Simulation summary

Formula	Symmetry	System	Theory	Result	observed
W3Rh	Pm-3n	-	HSE03+SOC	calculated band gap 0.0 eV	-
ordered Sn$_{0.125}$Ge$_{0.75}$Si$_{0.125}$	P3m1, no. 156	under an applied pressure of 1 GPa	revTPSS	volume 24 Å^3/atom	-
BaGaAlSe$_4$	P4/nbm, no. 125	(001) in-plane biaxial strain of +1.5%, no out-of-plane cell relaxation	HSE06	lowest zone-centre optic mode frequency (negative when imaginary) 36.55 cm^-1	-
SnInAgTeSe3	P1, No. 1	-	HSE06	Γ-point frequency of the computational cell's topmost phonon branch 230.7 cm^-1; energy of mixing ΔE$_{mix}$ (reference states: AgInSnTe$_4$ and AgInSnSe$_4$, both in space group I$\bar{4}$) 4.361 meV atom⁻¹	-
Ca$_2$Rh$_3$Pt$_2$B$_4$	Fmmm, no. 69	in the unit cell of Ca$_2$Rh$_3$Co$_2$B$_4$	r2SCAN+rVV10	electronic density of states near the Fermi level (within about 0.4 eV) 0.234 states/eV per atom	-
NiO	Cmcm	-	MACE-MPA-0 (machine-learned potential)	volume 9 Å^3/atom	NiO (Fm-3m): volume 9.11 Å³/atom (diffraction)
Ba2SrF6	Immm	-	MS0	calculated direct band gap 7.412 eV	-
NiAs-type niobium monosulfide	-	-	PBEsol	lowest zone-centre optic mode frequency (negative when imaginary) 154.7 cm^-1	-
Pt6SiGe3	C2/m	-0.8% uniaxial strain along [100]	LDA	electronic density of states near the Fermi level (within about 0.2 eV) 0.382 states/eV per atom	-
BaPb$_2$O$_3$	Imma, no. 74	-	PBEsol	volume 23 Å^3/atom	-
CaMg$_2$Ni$_2$	I4/mmm, no. 139	-	PBEsol	compression modulus 62 GPa	-
BiSbSeTe$_2$	R$\bar{3}$m, no. 166	-	rVV10	volume 33 Å^3/atom	-
Pb$_3$GeS$_3$Se	Pmmm, no. 47	in the unit cell of SnPb$_3$S$_3$Se	HSE06	calculated direct band gap 0.556 eV	-
tribarium silicate	P$\bar{4}$3m, no. 215	-	MACE-MPA-0 (machine-learned potential)	Voigt–Reuss–Hill shear modulus 30.09 GPa; Hill Young's modulus E$_H$ 78.98 GPa; elastic stiffness coefficient c$_{11}$ 101.4 GPa; elastic stiffness coefficient c$_{12}$ 54.59 GPa; elastic stiffness coefficient c$_{44}$ 35.61 GPa; Poisson's ratio (Hill) 0.312	-
Pb$_3$SnSe$_3$Te	R3m, no. 160	-	mTASK	calculated direct band gap 1.213 eV	-
cadmoselite (cadmium selenide)	-	under uniaxial strain of +1.5% in the [11$\bar{2}$0] direction	bond-order (force field)	strain energy 0.958 meV atom⁻¹; uniaxial stress (tension positive) 0.804 GPa	-
KRb3Tl2I6	C2	-	SOGGA	volume 45 Å^3/atom	-
Cs$_2$Li$_2$SnO$_4$	C2/m, no. 12	-	PBEsol	electron band mass 0.42 m0	-
Ti$_2$Zr$_3$WC$_3$	P3m1, no. 156	-	r2SCAN	electronic density of states near the Fermi level (within about 0.2 eV) 0.745 states/eV per atom	-
MgMoSe4	P2/c	-	TM	volume 23 Å^3/atom	-
BiSb3SeTe5	R3m	-	r2SCAN+D3(BJ)-ATM	E$_{form}$ -0.2 eV/atom	-
NaAlSnTe4	I-4	-	PET-OMat-S (machine-learned potential)	volume 39 Å^3/atom	-
Nb$_2$MoCo	P4/mmm, no. 123	under uniaxial strain of +1.2% in the [001] direction	r2SCAN	net spin moment 0.3 μB/atom	-
LiAgGa$_2$Te$_4$	I$\bar{4}$, no. 82	under uniaxial strain of +2.4% in the [110] direction	vdW-DF3-opt1	calculated band gap 0.9 eV	-